DFT results

With DFT-HSE06, we obtain for TiSiO4 (titanium orthosilicate) (Cmmm) (uniaxial strain ∥ [001]: +1.5%) a calculated E_g (direct) of 2.695 eV. Calculations on a sheet of SnS (on the lattice of SnSe) with SCAN yield a calculated E_g (direct) of 1.673 eV. With DFT-PBEsol, we obtain for SnO2 (tin dioxide) (P21/c) (constrained to the TiO2 lattice) a calculated E_g (direct) of 2.508 eV. Experiment gives unstrained SnO2 (P42/mnm) a band gap of 3.6 eV (300 K, optical). Calculations on wurtzite cadmium telluride (P63mc) (pressurized to 1.5 GPa) with DFT-PBEsol yield a calculated E_g (direct) of 0.758 eV. Experiment gives CdTe (P63mc) a band gap of 1.47 eV (film, UV-Vis absorption). With GW (G0W0 from PBE), we obtain for LaAgO2 (P63/mmc) (pressurized to 20 GPa) a calculated E_g (direct) of 4.252 eV. Calculations on Sr2TiN2Br2 (I4/mmm) (pressurized to 10 GPa) with DFT-HSE06 yield a calculated E_g (direct) of 1.351 eV. With B3LYP, we obtain for ordered In0.25Al0.75As (P-43m) (uniaxial strain ∥ [001]: +1.5%) a calculated E_g (direct) of 2.333 eV. With GW (G0W0 from LDA), we obtain for InAl2P3 (P3m1) (+3.6% shear deformation between [0001] and [1-100]) a calculated E_g (direct) of 2.281 eV. With DFT (LDA), we obtain for ZrHfSiO6 (P2) a calculated E_g (direct) of 4.663 eV. With mBJ, we obtain for MgGa2GeN4 (Pmm2) (biaxially strained by +1% in the (001) plane) a calculated E_g (direct) of 2.254 eV. With WC, we obtain for spinel tin nitride a calculated E_g (direct) of 0.305 eV. In experiments on it, the band gap is 1.55 eV (γ, spinel). Calculations on Pb3Sn3STe5 (Pmmm) with HSEsol (remark: doubtful: the gap is so narrow that the bands may be crossed or inverted) yield a calculated E_g (direct) of 0.131 eV.